{"formula": "YMn₂Ge₂(100)", "sg": "I4/mmm", "case": "7.8 Å film", "xc": "DFT-r2SCAN", "magnetization M [μ_B/atom]": 1.5}
{"formula": "Sr₂TiO₃F₂", "sg": "P4/nmm", "case": "vanadium on the Ti site, 12.5% V", "lab value": "undoped Sr2TiO3F2 (P4/nmm): band gap = 3.36 eV (powder, 295 K, diffuse reflectance)", "xc": "M05-2X", "theoretical largest gap near E_F [eV]": 7.479, "theoretical energy separation between the highest filled and lowest empty states [eV]": 7.479, "net spin magnetization integrated over the cell [Bohr magnetons]": 1, "highest spin moment of any atom [Bohr magnetons]": 0.970}
{"formula": "wakefieldite (yttrium orthovanadate)", "case": "Ir_V defect, 16.7% Ir", "lab value": "undoped YVO4 (zircon, I41/amd): band gap = 3.8 eV (single crystal, optical absorption and reflectance)", "xc": "DFT-HSE06", "theoretical largest gap near E_F [eV]": 2.127, "theoretical energy separation between the highest filled and lowest empty states [eV]": 2.127}
{"formula": "Hf₂PdH₂", "sg": "I4/mmm", "case": "neutral v_Hf defect, 25-atom cell", "xc": "v2-sregTM", "electronic density of states near the Fermi level (within about 0.4 eV) [states/eV per atom]": 0.525}
{"formula": "Ti₂WMoSe₈", "sg": "Imm2", "xc": "HSE06+D3(BJ)", "electronic density of states near the Fermi level (within about 0.4 eV) [states/eV per atom]": 0.152}
{"formula": "SrCa₂As₂P", "sg": "Amm2", "xc": "DFT-HSE06", "volume [A^3/atom]": 27}
{"formula": "NbWMo(110)", "sg": "I4mm", "case": "11.2 Å film", "xc": "DFT-r2SCAN", "average distance from each atom to its closest neighbor [Å]": 2.689, "extent of the slab's atomic coordinates along the surface normal [Å]": 9.095, "smallest interatomic separation [Å]": 2.615}
{"formula": "InMnF3", "sg": "Ama2", "case": "(100) surface, 6.1 Å film", "xc": "BEEF-vdW", "remark": "not the ground state; doubtful: it includes the strain energy of another functional's geometry", "surface energy [J/m2]": 0.2}